DFT results

PBEsol predicts that Co2GeSi (space group P21) (-2.4% biaxial strain in the (100) plane) has a computed E_gap of 0.00 eV.
PBEsol predicts that CsSrF3 (cesium strontium fluoride) (space group Pm-3m, #221) has a computed E_gap of 6.29 eV.
HSE06@PBE predicts that PbCdSe2 (space group R3m) has a computed E_gap of 1.55 eV.
HSE06@PBE predicts that ordered Sn0.5Ge0.1Si0.4 (space group Imm2, #44) has a computed E_gap of 0.92 eV.
r²SCAN gives Ca2AuAgSb4 (space group P-4m2, #115) a computed E_gap of 0.00 eV.
PBEsol gives Sn2Hf3Ge5 (space group R3m, #160) a computed E_gap of 0.00 eV.
PBE0@PBE gives ilmenite-type ZnSiO3 (space group R-3) a computed E_gap of 6.71 eV.
GLLB-SC gives α-silver aluminate a computed E_gap of 2.67 eV. In the lab, it shows a band gap of 3.2 eV (3-layer polytype, powder, diffuse reflectance).
HSE06 predicts that ilmenite sodium antimonate (space group R-3, #148) has a computed E_gap of 4.50 eV. Experiment gives it a band gap of 3.6 eV (ilmenite).
PBE predicts that LuTiO3Cl (space group C2/m, #12) (under biaxial strain of +1.6% in the (010) plane, other dimensions fixed) has a computed E_gap of 3.06 eV.
HSE06@PBE predicts that ordered MoS0.5Te1.5 (space group P3m1, #156) has a computed E_gap of 0.77 eV.
PBE predicts that MgPb (space group P4/mmm) (+3.6% biaxial strain in the (001) plane) has a computed E_gap of 0.00 eV.
LDA gives a sheet of HfS2 a computed E_gap of 1.13 eV.
PBEsol gives Li3Al2Bi2 (space group C2/m, #12) (in the unit cell of Li3In2Bi2) a computed E_gap of 0.00 eV.
PBE0 gives WSTe (space group R3m, #160) (under an applied pressure of 2 GPa) a computed E_gap of 1.45 eV.
GW (G₀W₀@PBE) predicts that ScInAl2O6 (space group P-3m1) has a computed E_gap of 4.74 eV.
PBEsol predicts that ordered AlP0.5Sb0.5 (space group P3m1, #156) (in the unit cell of Ga2PSb) has a computed E_gap of 0.27 eV.
AM05 gives GaAl4BN6 (space group P3m1, #156) a computed E_gap of 3.59 eV.
r²SCAN+rVV10 predicts that LiZrAu2 (space group Fm-3m, #225) (under an applied pressure of 2 GPa) has a computed E_gap of 0.00 eV.
MS2 predicts that LaLuNb2O8 (space group C2, #5) has a computed E_gap of 3.84 eV.
HSE06 predicts that a freestanding sheet of GeSc2Te4 has a computed E_gap of 1.53 eV.
HSE06@PBE gives NaHF2 (sodium bifluoride) (space group R-3m, #166) a computed E_gap of 9.15 eV.
r²SCAN predicts that TlBiTe2 (thallium bismuth telluride) (space group R-3m, #166) has a computed E_gap of 0.67 eV.
PBE+D3(BJ) gives GaB3N3As (space group Cm, #8) (in the unit cell of GaB3N3P) a computed E_gap of 0.00 eV.
GW (G₀W₀@LDA) gives lonsdaleite silicon a computed E_gap of 1.01 eV. Experiment gives Si (P63/mmc) a band gap of 1.2 eV (4-layer polytype, optical transmission).
TASK predicts that HfO2 (hafnium oxide) (space group P4_2/nmc, #137) (biaxially strained by +1.5% in the (110) plane) has a computed E_gap of 5.97 eV. Experiment gives unstrained HfO2 (phase not stated) a band gap of 5.8 eV.
PBE0 gives BaMgHfZrO6 (space group Pmmm, #47) a computed E_gap of 4.08 eV.
r²SCAN gives MoAl5 (space group P6_322, #182) (+2% uniaxial deformation along [0001]) a computed E_gap of 0.00 eV.
WC gives ordered Ta0.4Nb0.6As (space group C2/m, #12) (under an applied pressure of 9 GPa) a computed E_gap of 0.00 eV.
GLLB-SC gives calcite-type zinc carbonate a computed E_gap of 6.17 eV.
r²SCAN+D3(BJ) gives NbOCl3 (niobium oxytrichloride) (space group P4_2/mnm, #136) (under biaxial strain of -3.6% in the (001) plane, other dimensions fixed) a computed E_gap of 2.69 eV.
LDA predicts that Si2CGe (space group Pmm2, #25) has a computed E_gap of 0.00 eV.